In the lab, PbSe0.5Te0.5 (alloy, Fm-3m) shows a band gap of 0.3 eV (300 K, optical gap). Pb₂SeTe (R3̄m, No. 166) was studied in r2SCAN meta-GGA, where its calculated E_g^dir equals 0.786 eV.

When LaSi (Pnma) at ambient pressure is measured, the volume is 25.16 Å³/atom (diffraction). FeB-type LaSi (Pnma, No. 62) (4 GPa) was studied in DFT (PBEsol), where its average volume per atom equals 23.6 Å³ per atom.

LuYAg₆ (R3̄m, No. 166) was studied in SevenNet-l3i5 (machine-learned potential), where its second-order elastic constant C11 equals 95.31 GPa, its second-order elastic constant C12 equals 62.50 GPa, its second-order elastic constant C13 equals 57.97 GPa, its second-order elastic constant C33 equals 87.51 GPa and its second-order elastic constant C44 equals 5.34 GPa.

Within DFT (PBEsol), InGa2Al2N5 (Cm) (+2.4% uniaxial strain along [001]) is found to have an a-axis length of 16.66 Å, a cell length b of 3.178 Å, a lattice parameter c of 4.639 Å, a ρ of 5.326 g cm⁻³, a mean NN distance of 1.930 Å and a minimum first-shell distance around In of 2.124 Å.